Computed values

crystal; space group; system; observed; method; remark; calculated bandgap [eV]
zinc-blende MgS; -; -; -; HSE06 hybrid DFT; -; 4.57
ZnTe; -; -; band gap = 2.26 eV (bulk); DFT-LDA; -; 1.28
SnSiO4; Cmmm; +1.5% biaxial strain in the (001) plane; -; DFT-LDA; -; 1.50
HfZrN; Pm; -0.75% biaxial strain in the (001) plane; -; optB88-vdW; -; 0.00
4H-Si; -; -; Si (crystalline, Fd-3m): band gap = 1.1 eV; r2SCAN meta-GGA; -; 0.78
Ca2SO; P4/mmm; -; -; r2SCAN+rVV10; -; 2.72
GeSiO4; Cmmm; +1.5% shear strain between [001] and [010]; -; r2SCAN meta-GGA; -; 4.05
BaTiO3; Amm2; -; BaTiO3 (perovskite, P4mm): band gap = 3.22 eV; LAK; -; 2.90
InTe; P63/mmc; +0.8% uniaxial strain along [11-20]; InTe (P63/mmc): band gap = 2.1 eV (film, 1 layer, scanning tunnelling spectroscopy); DFT-LDA; doubtful: the gap is so narrow that the bands may be crossed or inverted; 0.06
Pb5SSeTe3; I4mm; -; -; HSE06 hybrid DFT; -; 0.91
MgGeO3; R-3; on the lattice of MgSiO3; unstrained MgGeO3 (Pbca): optical gap = 5.68 eV (polycrystal, 295 K, diffuse reflectance); HSE03; -; 7.03
Hf2SiGeO8; Imm2; -; -; LAK; -; 3.34